Calculations on a nanosheet of CrI$_2$ (chromium iodide) (Cmc2$_1$) (number of layers: 1) with LDA (remark: doubtful: it relaxed to a cell whose proportions differ from the given one's by over 8%) yield a theoretical VBM–CBM gap of 0.0 eV.

Calculations on intermetallic Al$_2$Pd$_3$ (I4/mmm) with PBE yield a theoretical VBM–CBM gap of 0.0 eV.

With GW (G₀W₀@PBE), we obtain for Ge$_4$SeS$_3$ (R3m) a theoretical VBM–CBM gap of 0.6 eV.

With r2SCAN+D3(BJ), we obtain for a sheet of ZrSnS2Se2 (Pm) (1 layer) a theoretical VBM–CBM gap of 0.2 eV.

With HSE06@PBE, we obtain for K2Pb2PSb (P3m1) (remark: doubtful: the step to a band edge, which was taken from another method's bands, may not hold here) a theoretical VBM–CBM gap of 0.5 eV.

With r2SCAN, we obtain for Na$_2$SeO$_4$(010) (Fddd) (t$_{film}$ = 5.2 Å) a theoretical VBM–CBM gap of 4.5 eV.

Calculations on a nanosheet of MoSSe (P-3m1) (5 layers thick) with PBE+D3(BJ) yield a theoretical VBM–CBM gap of 0.7 eV. When MoSSe (P3m1) is measured, the band gap is 1.96 eV (film, 1 layer, 13 K, scanning tunnelling spectroscopy).

Calculations on InGa$_3$Sb$_4$ (indium gallium antimonide) (P-43m) with PBE+D3(BJ) yield a theoretical VBM–CBM gap of 0.0 eV. Measurements on Ga0.75In0.25Sb (alloy, F-43m) find a band gap of 0.5 eV (polycrystal, 300 K, electrical and optical).